Simulation summary

At the r²SCAN0 level, scheelite-type barium molybdate shows a calculated VBM–CBM gap of 6.86 eV. Measurements on BaMoO4 (I41/a) find a band gap of 4.43 eV (Urbach fit of absorption edge).
According to PBE0, Cd₄P₂I₃ in Pbca has a calculated VBM–CBM gap of 2.97 eV.